Simulation summary

VSe5 (Cmcm), (010) surface
functional: r2SCAN+rVV10
work function Φ: 4.54 eV

L10 PdCo
functional: r²SCAN
maximum magnetic moment on an individual atom: 2.17 μ_B
magnetic polarization J: 1.06 T
Fermi-level spin polarization magnitude: 64 %
energetic preference for ferromagnetism over the lowest-lying alternative ordering: 72 meV per magnetic atom
measured: Co0.5Pd0.5 (alloy, Fm-3m): ordered moment = 1.97 μB (for Co, magnetic diffuse neutron scattering); PdCo (Fm-3m): saturation moment per atom = 1.16 μB (extrapolated to 0 K and infinite field, magnetic induction)

TbZrVO6 (P2/c), no spin
functional: r²SCAN
cell volume per atom: 13.7 Å^3/atom

NaGeRuO5 (C2/c, #15), (1 0 -1) surface
functional: r²SCAN
surface energy: 1.04 J/m2